paramelaconite (Cu₄O₃)
functional: DFT-HSE06
spin moment per Cu atom: 0.71 Bohr magnetons
lab value: ordered moment = 0.46 μB (for Cu, on Cu²⁺, the only magnetic site, by neutron diffraction, on a natural single crystal)

Dy-211 (CuDy₂BaO₅)
functional: HSEsol
remark: 4f moments left out
spin moment per Cu atom: 0.70 Bohr magnetons

perovskite KCuF3 (I4/mcm)
functional: vdW-DF3-opt2
spin moment per Cu atom: 0.57 Bohr magnetons
lab value: ordered moment = 0.54 μB (tetragonal polytype, I4/mcm, for Cu)

CuEr₂BaO₅ (Pnma, No. 62)
functional: DFT-PBE
remark: 4f moments left out
spin moment per Cu atom: 0.54 Bohr magnetons

Tl2Ba2CaCu2O8 (I4/mmm)
functional: optB88-vdW
spin moment per Cu atom: 0.00 Bohr magnetons

Ba2CuTeO6 (C2/m)
functional: revPBE+D3
spin moment per Cu atom: 0.54 Bohr magnetons

CuRb₂Cl₄ (Cmce, No. 64)
functional: DFT (LDA)
spin moment per Cu atom: 0.19 Bohr magnetons

T′-Nd2CuO4 (I4/mmm)
functional: SCAN
remark: 4f moments left out
spin moment per Cu atom: 0.53 Bohr magnetons
lab value: ordered moment = 0.46 μB (for Cu, neutron scattering)

monoclinic CuO (C2/c)
functional: DFT-r2SCAN
spin moment per Cu atom: 0.58 Bohr magnetons
lab value: ordered moment = 0.68 μB (monoclinic tenorite, AF1 collinear AFM phase, for Cu, neutron diffraction)

CuSiO₃·H₂O dioptase
functional: rev-vdW-DF2
spin moment per Cu atom: 0.60 Bohr magnetons

chalcocyanite (CuSO₄)
functional: DFT-PBEsol
spin moment per Cu atom: 0.55 Bohr magnetons
lab value: ordered moment = 0.8 μB (CuSO4 type, for Cu, neutron diffraction)

orthorhombic VCuLiO₄
functional: PBE+D3
spin moment per Cu atom: 0.58 Bohr magnetons
lab value: ordered moment = 0.31 μB (orthorhombically distorted inverse spinel, single crystal, for Cu, elastic neutron diffraction)

Cs2CuCl4 (Pnma)
functional: r²SCAN+rVV10
spin moment per Cu atom: 0.58 Bohr magnetons

chalcanthite (CuSO₄·5H₂O)
functional: AM05
spin moment per Cu atom: 0.67 Bohr magnetons